Task: estimate the Boltzmann equation in the hybrid HSE06 result for Cs4 Ir1 O4 (C2/m, #12) (remark: without scattering by spins).
Answer: κL anisotropy (max/min) at 300 K from the HSE06 phonon BTE 1.99, HSE06 Boltzmann-transport lattice thermal conductivity κl along the poorest-conducting direction at 300 K 0.48 W/m·K and HSE06 lattice thermal conductivity κ_lat at 300 K, averaged over x, y and z 0.78 W/m·K

Q: What does HSE06 hybrid DFT give for Bi3 Cl2 Na1 O4 (Amm2, #38)?
A: The calculated lowest direct bandgap is 3.69 eV.
In experiments on Bi3 Cl2 Na1 O4 (alloy, I4/mmm), the band gap is 3.04 eV (UV-vis diffuse reflectance).

Task: estimate the r2SCAN meta-GGA result for C3 Hf2 Mo2 (C2/m, #12).
Answer: total magnetic moment per atom 0.0 μB per atom

Task: estimate the r2SCAN meta-GGA result for the Ir4 Mg1 Tm3 (11-20) surface (R-3m, #166).
Answer: specific surface energy 1.8 J/m^2

Task: estimate the r2SCAN meta-GGA result for reidite (ZrSiO₄) (I4₁/a, #88).
Answer: D_calc 5.15 g/cc, E_compound − E_competing phases 69 meV atom⁻¹ and cohesive energy (E_coh) 6.97 eV/atom
Experiment gives it a density of 5.16 g/cm³ (reidite, scheelite type).

Task: estimate the AMSET without the carriers' screening of phonons (r2SCAN's bands fitted to HSE06's, with spin-orbit coupling) result for Ag2 Si1 Te4 Zn1 (I-4, #82).
Answer: electron mobility at 300 K (AMSET) 333 cm² V⁻¹ s⁻¹, (S²σ)_max (n-type, T = 300 K, AMSET) 11.3 μW/(cm K²), AMSET-predicted Seebeck coefficient α at 300 K for 10¹⁹ cm⁻³ electron doping -204 μV K⁻¹, zT_max (n-type, 300 K, assumed κ_lat) 0.28, AMSET electron mobility along the second-best axis at 300 K 338 cm² V⁻¹ s⁻¹ and intrinsic electron–polar-phonon scattering rate at 300 K 18.0 per ps

Task: estimate the r2SCAN+rVV10 with the gap of HSE06, with independent particles result for In1 Sb1 Se1 (P-3m1, #164).
Answer: film extinction coefficient at 193 nm 2.19 and index of refraction of the film at 193 nm 1.23

Q: What does HSE06 hybrid DFT give for marcasite-type RuSb₂ (Pnnm, #58)?
A: The calculated bandgap energy is 0.5 eV.
Experiment gives it a band gap of 0.29 eV (marcasite, single crystal, electrical resistivity).